DFT (LDA) predicts that ordered PbS₀.₂₅Se₀.₇₅ in Pmm2 (starting from the Pm structure) (remark: doubtful: it includes the strain energy of another functional's geometry) has a formation energy of -0.52 eV/atom.
DFT (LDA) gives the potassium titanium zirconium oxide KTiZr₂O₆ in P4/mmm a density of states at the Fermi level of 0.233 states/eV per atom, a spin polarisation near the Fermi level of 100 % and a largest spin moment on one atom of 1.184 μB.
GFN1-xTB (tight binding) predicts that brookite TiO₂ ((100)-plane biaxial strain: +3%) has an energy relative to the unstrained cell of 11.18 meV/atom and a mean in-plane stress, positive in tension of 5.850 GPa.
DFT-PBEsol predicts that the niobium titanium nitride NbTiN₂ in C2 (keeping the HfTiN₂ lattice) has a mean distance to the nearest neighbour of 2.156 Å and a mean distance from the Nb site to its 6 nearest neighbours of 2.215 Å.
DFT-PBE gives InAlAsSb in Pmm2 (remark: without LO-TO splitting) a highest zone-center phonon of 317 cm-1.
DFT-PBEsol predicts that the Ca-Mn-Bi compound CaMnBi₂ in P4/nmm ((110)-plane biaxial strain: -2%) has a lattice constant a of 4.425 Å, a lattice constant c of 10.32 Å, a density of 8.436 g/cm³, a mean distance to the nearest neighbour of 2.960 Å, a shortest distance from Mn to its first shell of neighbours of 2.762 Å and a longest distance from Mn to its first shell of neighbours of 2.762 Å. Experimentally, unstrained CaMnBi2 (P4/nmm) has a = 4.5, c = 11.08 Å (diffraction).
PET-MAD-S 1.6+D3(BJ) (machine-learned potential) predicts that ordered GaSe₀.₅S₀.₅ in P3m1 has a volume of 22.9 Å³/atom.
DFT-PBE predicts that the indium aluminum oxide InAlO₃ in R3c has a calculated band gap of 2.53 eV.
PBE+D3(BJ) gives CuSbF₂I₂ in P4mm a formation energy of -1.13 eV/atom.
DFT-PBE predicts that HfZrC2 in P4/mmm (+1% uniaxial strain along [001]) has a volume of 12.9 Å³/atom.
DFT-PBEsol gives the Ir-Co-Pt compound IrCo₂Pt in I4̄m2 (+1% biaxial (100) strain at constant perpendicular cell length) a mean distance to the nearest neighbour of 2.605 Å, a shortest distance from Pt to its first shell of neighbours of 2.605 Å and a longest distance from Pt to its first shell of neighbours of 2.637 Å.
DFT-PBE predicts that the barium magnesium germanide BaMgGe in P4/nmm has a formation energy of -0.55 eV/atom.
GW (G0W0@LDA) predicts that MoSSe in P-6m2 (+0.8% biaxial strain in the (0001) plane) (remark: doubtful) has a calculated band gap of 0.72 eV. When MoSSe (P3m1) is measured, the optical gap is 1.68 eV (film, 1 layer, photoluminescence).
DFT-PBEsol predicts that the zirconium vanadium phosphide ZrVP in Pnma has a density of states within about 0.4 eV of the Fermi level of 0.506 states/eV per atom.
revPBE gives Sn₄Ge₃Si₅ in Cm (+2% biaxial (010) strain at constant perpendicular cell length) a density of states within about 0.4 eV of the Fermi level of 0.073 states/eV per atom, an energy relative to the unstrained cell of 8.246 meV/atom and a mean in-plane stress, positive in tension of 2.111 GPa.
MACE-MPA-0 (machine-learned potential) gives the hafnium zirconium niobium oxide HfZrNb₂O₈ in Pm a volume of 12.7 Å³/atom.